{"formula": "Ta2PdSb3", "sg": "P-4m2", "xc": "HISS", "cell volume per atom [A^3/atom]": 19.9}
{"formula": "PbMoSe4", "sg": "I41/a", "xc": "PET-OMat-S (machine-learned potential)", "cell volume per atom [A^3/atom]": 29.4}
{"formula": "δ-AuSn", "case": "-0.5% uniaxial strain along [0001]", "expt.": "unstrained AuSn (P63/mmc): volume = 22.35 Å³/atom (diffraction)", "xc": "DFT (r2SCAN)", "cell volume per atom [A^3/atom]": 22.9}
{"formula": "TiPt2Cu", "sg": "I4/mmm", "xc": "TM", "cell volume per atom [A^3/atom]": 14.1}
{"formula": "HgPbSe2", "sg": "P-4m2", "xc": "DFT (LDA)", "cell volume per atom [A^3/atom]": 32.4}
{"formula": "Ta3In3Al2", "sg": "P-62m", "xc": "vdW-DF3-opt2", "cell volume per atom [A^3/atom]": 18.7}
{"formula": "CaIn2SnO6", "sg": "R3", "case": "at 12 GPa", "xc": "DFT (r2SCAN)", "cell volume per atom [A^3/atom]": 12.2}
{"formula": "TaNb2Mo2Rh", "sg": "I4mm", "case": "at 16 GPa", "xc": "N12", "cell volume per atom [A^3/atom]": 15.3}
{"formula": "Sr2PtCuP2", "sg": "Amm2", "xc": "SevenNet-0 (machine-learned potential)", "cell volume per atom [A^3/atom]": 21.7}
{"formula": "MgGeAs2", "sg": "Pna21", "xc": "DFT (PBEsol)", "cell volume per atom [A^3/atom]": 24.7}
{"formula": "YScO4", "sg": "Cm", "case": "at 3 GPa", "xc": "DFT (r2SCAN)", "cell volume per atom [A^3/atom]": 11.5}
{"formula": "LaCu2Al", "sg": "P63/mmc", "xc": "MS0", "cell volume per atom [A^3/atom]": 19.6}
{"formula": "α-N", "sg": "Pa-3", "case": "at 1.5 GPa", "xc": "PBEsol+D3(BJ)", "cell volume per atom [A^3/atom]": 17.0}
{"formula": "tantalum arsenide", "sg": "I41md", "case": "+1.5% uniaxial strain along [001]", "xc": "SOGGA11", "cell volume per atom [A^3/atom]": 18.1}
{"formula": "YPdAg4", "sg": "R3m", "xc": "MACE-MPA-0 (machine-learned potential)", "cell volume per atom [A^3/atom]": 19.5}
{"formula": "ordered Hf0.5Ti0.5C", "sg": "P4/mmm", "xc": "DFT (PBEsol)", "cell volume per atom [A^3/atom]": 11.2}